Computed values

PBEsol predicts that LiPdGaCl6 [P-31c] has a ΔE_f of -0.96 eV atom⁻¹. SCAN gives monoclinic hafnium dioxide (remark: doubtful: it includes the strain energy of another functional's geometry) a relative energy vs. the C2/m polymorph of -76.88 meV per atom. PBEsol gives Ni₂Cu₃ [C2/m] (-3% uniaxial strain along [100]) (remark: doubtful: the average over energy may be far from the value at the Fermi level itself, and can even change the other way) a DOS within ~0.2 eV of E_F of 0.798 states/eV per atom. SevenNet-0 (machine-learned potential) predicts that Mn2FePd9 [P4/mmm] has a ΔE_f of -0.16 eV atom⁻¹. r²SCAN predicts that fcc metallic silver has a K_0 of 104 GPa. In the lab, it shows a bulk modulus of 100.7 GPa (fcc). r²SCAN gives D022-TiGa₃ [I4/mmm] a mean atomic volume of 15.5 Å³ per atom. Experimentally, it has a volume of 15.75 Å³/atom (diffraction). PBEsol predicts that In₃Ga₂AsSb₄ [R3m] (-0.8% biaxial strain in the (0001) plane) has a mean atomic volume of 30.7 Å³ per atom. optB88-vdW gives WMoS₄ [Pmma] a mean atomic volume of 18.5 Å³ per atom. optB88-vdW gives GeSn₃S₅Se₃ [Pm] a computed smallest direct gap of 0.416 eV. PBEsol gives Fe7Ni [C2/m] (+1.6% uniaxial strain along [100]) a DOS within ~0.2 eV of E_F of 0.866 states/eV per atom, a spin polarization near the Fermi level of -10.16 % and a maximum spin magnetic moment on a single atom of 2.528 μB. PBE predicts that ScAuGa [P6₃mc] has a ΔE_f of -0.73 eV atom⁻¹. LDA predicts that pyrite-type nickel disulphide (+1% biaxial strain in the (001) plane) has a mean atomic volume of 13.8 Å³ per atom. Experimentally, unstrained NiS2 (Pa-3) has a volume of 15.24 Å³/atom (135 K, diffraction). PBE gives theta-tantalum(III) nitride (+1.2% biaxial strain in the (0001) plane) a mean atomic volume of 11.2 Å³ per atom. In experiments on unstrained TaN (P-6m2), the volume is 10.78 Å³/atom (diffraction). PBE gives plattnerite (plumbic oxide) an elastic stiffness c44 of 39.51 GPa and a Poisson's ratio (Voigt–Reuss–Hill average) of 0.331. MACE-MPA-0 (machine-learned potential) predicts that stephanite (Ag₅SbS₄) has a mean atomic volume of 22.6 Å³ per atom. In experiments on it, the volume is 21.06 Å³/atom (diffraction). PBE predicts that Ti₃Mo₃Co₇ [R3m] (-0.75% biaxial strain in the (11-20) plane) has a DOS within ~0.4 eV of E_F of 1.182 states/eV per atom. r²SCAN predicts that InGaAlP₃ [P3m1] has a m_h* (harmonic average over directions) of 0.274 m_0. LDA predicts that PtPdSi₂ [Pmn2₁] (-1% biaxial strain in the (010) plane) has a mean atomic volume of 14.4 Å³ per atom. LDA gives 33R-carborundum (-1% uniaxial strain along [1-100]) an electron effective mass of 0.49 m_0. Experimentally, unstrained SiC (α, wurtzite, P63mc) has an electron mass of 0.6 m_e. PBE predicts that Pd₈PI [P4̄] (+1% uniaxial strain along [110]) has a DOS within ~0.2 eV of E_F of 0.480 states/eV per atom, a strain energy of 0.524 meV per atom and a uniaxial tensile stress (negative in compression) of 1.024 GPa. rev-vdW-DF2 gives Ir₂Cu [I4/mcm] (on the lattice of Al2Cu) a DOS within ~0.2 eV of E_F of 1.670 states/eV per atom. PBE gives an ultrathin sheet of WSSe (-2.4% biaxial strain in its plane) a lowest zone-centre optic mode frequency (negative when imaginary) of 200.4 cm^-1. PBE predicts that VSnS₄ [P2/m] has a DOS within ~0.2 eV of E_F of 0.453 states/eV per atom, a spin polarization near the Fermi level of 61.75 % and a maximum spin magnetic moment on a single atom of 1.063 μB. PBEsol predicts that Cs₆OCl₄ [R3̄c] has a mean atomic volume of 37.3 Å³ per atom. In the lab, it shows a volume of 38.18 Å³/atom (diffraction). PBE gives WO3 [Pbca] a mean atomic volume of 14.3 Å³ per atom. As measured, WO3 (P21/c) has a volume of 13.24 Å³/atom (diffraction). SCAN predicts that L10 FePd [P4/mmm] has a DOS within ~0.2 eV of E_F of 0.562 states/eV per atom, a spin polarization near the Fermi level of -53.63 % and a maximum spin magnetic moment on a single atom of 3.161 μB. Experimentally, it has an ordered moment of 3.01 μB (for Fe, extrapolated from room temperature to 0 K, by neutron diffraction). PBE predicts that WGeO₄ [Pnna] (+1% biaxial strain in the (010) plane) has a mean atomic volume of 13.9 Å³ per atom. PET-OMat-S (machine-learned potential) predicts that CdZnS₂ [R3m] (-1.5% biaxial strain in the (10-10) plane, other dimensions held) has a strain energy of 4.727 meV per atom and a half-trace of the in-plane stress tensor (compression negative) of -2.250 GPa. GW (G0W0@PBE) gives CaMg₂Bi₂ [P3̄m1] a computed smallest direct gap of 1.046 eV. PET-OMat-S (machine-learned potential) gives Co3PdMn3 [R3] a ΔE_f of 0.09 eV atom⁻¹. revPBE gives titanium orthosilicate [Cmmm] a ΔE_f of -2.61 eV atom⁻¹. PBE predicts that HfSnO₄ [Cmmm] has a lattice parameter a of 6.847 Å, a lattice parameter b of 6.897 Å, a cell length c of 3.223 Å, a volumetric mass density of 7.882 g/cm^3, a mean distance to the closest neighbouring atom of 2.093 Å and a shortest center-to-vertex distance in the Hf coordination polyhedron of 2.086 Å.